PET-OMat-S (machine-learned potential) predicts that Ta3Mn3Sb2 (Pmm2) has a mean atomic volume of 16.8 Å3/atom. PBE gives wurtzite HgSe (P63mc) a lowest optical phonon frequency at Γ (imaginary shown as negative) of 22.35 cm⁻¹. PET-OMat-S+D3(BJ) (machine-learned potential) gives Sn4S7Se (P3m1) a K_0 of 36 GPa. CHGNet 0.3.0 (machine-learned potential) gives AlBNAs (R3m) (-2.25% (0001) biaxial strain, out-of-plane dimension fixed) a strain energy E_s of 8.650 meV per atom and a mean biaxial stress (tension positive) of -5.014 GPa. optB88-vdW predicts that GaInBN3 (P3m1) has a directionally averaged hole effective mass (harmonic mean) of 0.383 m0. AM05 predicts that ZrTiNb2Si4 (Pmm2) has a density of electronic states g(E) within roughly 0.2 eV on either side of the Fermi level of 0.511 states/eV per atom. PET-OMAD-S (machine-learned potential) gives layered LiCoO2 (R-3m) (+0.5% uniaxial strain along [0001]) (remark: without LO-TO splitting) a maximum zone-center phonon frequency (no LO-TO splitting) of 594 cm⁻¹. Measurements on unstrained LiCoO2 (rhombohedral layered, R-3m) find a highest zone-centre phonon of 595 cm⁻¹ (Raman spectroscopy). non-SCC DFTB (tight binding) gives SiO2 (C2221) (+1% biaxial strain in the (001) plane) a strain energy E_s of 0.650 meV per atom and a mean biaxial stress (tension positive) of 0.754 GPa. MACE-MPA-0 (machine-learned potential) predicts that Sn2Ge3Si3 (P3m1) has an E_f of 0.09 eV per atom. MACE-MPA-0 (machine-learned potential) predicts that GeSi7 (P-43m) ([111] axis strained uniaxially by +2%) (remark: without LO-TO splitting) has a maximum zone-center phonon frequency (no LO-TO splitting) of 406 cm⁻¹. PBEsol predicts that WC-type NbN (P-6m2) has a mean atomic volume of 10.7 Å3/atom. Experiment gives it a volume of 10.44 Å³/atom (diffraction). PBE predicts that Ba2MgIrO6 (Fm-3m) (at 5 GPa) (remark: not the ground state) has a mean atomic volume of 13.1 Å3/atom. PBEsol gives Sc3In2N5 (R-3m) a calculated E_g (direct) of 1.780 eV. PBE predicts that SnWO5 (Pmn21) has an electron effective mass of 0.74 m0. PBE predicts that Ga2Al3BAs6 (P3m1) (+2.25% shear strain between [11-20] and [1-100]) has an average nearest-neighbour interatomic distance of 2.381 Å, a d_min(Al–first shell) of 2.441 Å and a longest Al bond length in the first coordination shell of 2.503 Å. PBE gives corundum-type In2O3 (R-3c) a unit-cell edge length a of 5.581 Å, a c-axis lattice parameter of 14.77 Å, a calculated density of 6.945 g/cm^3 and an average nearest-neighbour interatomic distance of 2.158 Å. Measurements on it find a = 5.49, c = 14.52 Å (corundum type) and a density of 7.3115 g/cm³ (α, corundum). PET-OMat-S+D3(BJ) (machine-learned potential) predicts that WMoS2Se2 (P-6m2) has a lowest optical phonon frequency at Γ (imaginary shown as negative) of 24.28 cm⁻¹. PBEsol predicts that Au5Pd3Sn8 (P-3m1) (ε_biax = +0.75% in the (0001) plane) has a density of electronic states g(E) within roughly 0.4 eV on either side of the Fermi level of 0.392 states/eV per atom, a strain energy E_s of 1.054 meV per atom and a mean biaxial stress (tension positive) of 1.022 GPa. PBE gives In3AlSb2P2 (Amm2) a calculated density of 4.750 g/cm^3, an average nearest-neighbour interatomic distance of 2.595 Å, a unit-cell edge length a of 4.391 Å, a lattice constant b of 8.685 Å, a c-axis lattice parameter of 12.41 Å and a Sb-site bond length averaged over the 4 nearest neighbours of 2.778 Å. LDA gives Sc2Ge2Te5 (P-3m1) (-1.2% biaxial strain in the (0001) plane) a calculated E_g (direct) of 0.642 eV. PBE predicts that InCu7O4 (C2/m) has a K_0 of 80 GPa. AM05 predicts that TiCo6Ge3Si3 (P3m1) has a net spin moment of 0.00 μB/atom. PBEsol gives YCu (Pm-3m) (at 2 GPa) a density of electronic states g(E) within roughly 0.2 eV on either side of the Fermi level of 0.575 states/eV per atom, a mean Fermi speed of 5.908 10⁵ m/s, an intraband plasma frequency ω_p (isotropic average) of 5.311 eV and a ⟨ρλ⟩ (orientational average) of 10.92 10⁻¹⁶ Ω m². MACE-MPA-0 (machine-learned potential) gives CrTiMoN3 (P3m1) a c44 of 77.66 GPa, a polycrystalline Poisson's ratio ν (Hill average) of 0.371, a polycrystalline longitudinal elastic wave velocity v_l of 6.795 km s⁻¹, a polycrystalline transverse sound velocity of 3.074 km s⁻¹ and an elastic-constant Debye temperature T_D of 488.8 K. PET-OMat-S (machine-learned potential) predicts that WCoAl10 (R-3) has a mean atomic volume of 15.1 Å3/atom. PET-MAD-S 1.6 (machine-learned potential) gives ZrTiO4 (Pmn21) (ε_biax = +1% in the (001) plane) a mean atomic volume of 19.0 Å3/atom. PBEsol predicts that Zr2TiGeO8 (Cm) (at 15 GPa) has a mean atomic volume of 12.0 Å3/atom. GFN1-xTB (tight binding) gives Ge3Sn (P3m1) a mean atomic volume of 26.2 Å3/atom. PBE predicts that a 2D form of MoReS4 (+0.8% in-plane biaxial strain) (remark: without LO-TO splitting) has a maximum zone-center phonon frequency (no LO-TO splitting) of 410 cm⁻¹. PBE predicts that BiScN2 (C2/m) (with the lattice vectors of YScN2) has a calculated E_g (direct) of 0.992 eV. PBEsol predicts that InBN2 (P3m1) has an electron effective mass of 0.18 m0. rev-vdW-DF2 predicts that AlSe (C2/m) has a directionally averaged hole effective mass (harmonic mean) of 0.408 m0.